Simulation summary

| crystal | symmetry | case | functional | remark | result | observed |
|---|---|---|---|---|---|---|
| rhombohedral Sb3Te2 | R-3m | - | r2SCAN | - | length of lattice vector a 4.225 angstrom; c lattice constant 31.42 angstrom | - |
| pyrite-type PdN2 | Pa-3 | - | N12 | - | computed occupied-unoccupied gap 0.194 eV | - |
| monoclinic ordered Hg0.6Zn0.4Se0.4Te0.6 | Cm | neutral Hg_Zn (next to 2 Se and 2 Te), 30-atom supercell, referenced to the pure elements | HSE06 | doubtful: it includes the strain energy of another functional's geometry | energy of formation 0.83 eV | - |
| CaTiF6 | Fm-3m | (001) surface, 12.3 Å film | PBEsol | - | VBM depth below vacuum 9.24 eV | - |
| tetragonal V3Te2 | I4/mmm | P_Te, 1 out of 10 | r²SCAN+D3(BJ) | - | energy of substitution -0.46 eV | - |
| MnP-type RhGe | - | - | PBEsol | - | length of lattice vector a 5.672 angstrom; b 3.257 angstrom; c lattice constant 6.455 angstrom; crystallographic density Dx 9.775 g/cc; average nearest-neighbor distance ⟨dNN⟩ 2.463 angstrom; minimum atomic pair distance r_min 2.463 angstrom | a = 5.7, b = 3.25, c = 6.48 Å (diffraction, on the paper's own axes), density = 9.7 g/cm³ (experimental, not X-ray) |
| hexagonal NaLiTe | P-62m | - | PBEsol | - | formation energy from the elements -0.97 eV per atom | - |
| trigonal Ga3BiSb2Se6Te3 | P31m | - | LDA | doubtful: it includes the strain energy of another functional's geometry | E_mix (ref. GaSbSe2Te and GaBiSe2Te, both P3m1) 0.369 meV/atom | - |
| monoclinic Ba3Au8Sn3 | C2/m | - | LDA | - | formation energy from the elements -0.55 eV per atom | - |
| TiGeTe4 | Cmc21 | sheet, 1 layer | r²SCAN+D3(BJ) | - | orientationally averaged effective hole mass (harmonic average) 0.214 m0 | - |
| monoclinic Ba2V2O7 | C2/m | (1 1 0) facet, 18.5-Å-thick slab | r2SCAN | - | VBM depth below vacuum 5.89 eV | - |
| monoclinic VNiGe | P21/m | (0 1 0) facet, 4.0-Å-thick slab | PBEsol | - | electronic DOS in a window of about ±0.2 eV centered on the Fermi energy 0.809 states/eV per atom | - |
| tetragonal Au4Cu | I4/mmm | Pt_Au (next to 8 Au and 4 Cu), 1 out of 20 | PBEsol | doubtful: the k-mesh, or the interpolation on it, may be too coarse | electronic DOS in a window of about ±0.4 eV centered on the Fermi energy 0.268 states/eV per atom | - |
| cubic Zr | Fm-3m | neutral B_i, supercell size: 27 atoms | LDA | - | electronic DOS in a window of about ±0.4 eV centered on the Fermi energy 1.394 states/eV per atom | - |
| ScIn3S6 | R3 | Se substituting for S (site 2 of 2), 1 in 18 | r2SCAN | - | energy of substitution 0.32 eV | - |
| monoclinic Li2NbO3 | C2/m | (0 1 0) facet, 8.8-Å-thick slab | r²SCAN+D3(BJ)-ATM | - | computed minimum vertical band gap 1.778 eV | - |
| monoclinic CoPTe | P21/c | (1 0 0) facet, 11.5-Å-thick slab | OFR2 | doubtful: it includes the strain energy of another functional's geometry | γ_surf 0.49 J m⁻² | - |
| Ca4Nb4SnGe3 | Amm2 | - | HSE06 | doubtful: it includes the strain energy of another functional's geometry | formation energy from the elements -0.42 eV per atom | - |
| NiNb2S4Se2 | C2/m | sheet, 1 layer | r²SCAN+D3(BJ) | - | electronic DOS in a window of about ±0.2 eV centered on the Fermi energy 0.179 states/eV per atom | - |
| monoclinic ordered Mg0.2Zn0.8Se0.2Te0.3S0.5 | Pm | - | PBEsol | - | electron band mass 0.14 m0 | - |
| trigonal Ta4Sn8Pt4PSe31 | P3m1 | - | LDA | - | electronic DOS in a window of about ±0.4 eV centered on the Fermi energy 0.287 states/eV per atom | - |
| rhombohedral MgSnGe2O6 | R3 | free-standing 2D crystal, 3 ML | HISS | - | computed Eg 4.46 eV | - |
| tetragonal FeBi2 | I4/mcm | - | PET-OMat-S (machine-learned potential) | without LO-TO splitting | ω_max(Γ) 111 1/cm | - |
| rock-salt ZrN | - | Cr_Zr, 12.5% Cr-doped | HSE06 | - | electronic DOS in a window of about ±0.4 eV centered on the Fermi energy 0.276 states/eV per atom; spin polarization near EF -1.01 %; net spin magnetisation per cell 2.384 μB; highest spin magnetic moment among all atomic sites 2.526 μB | - |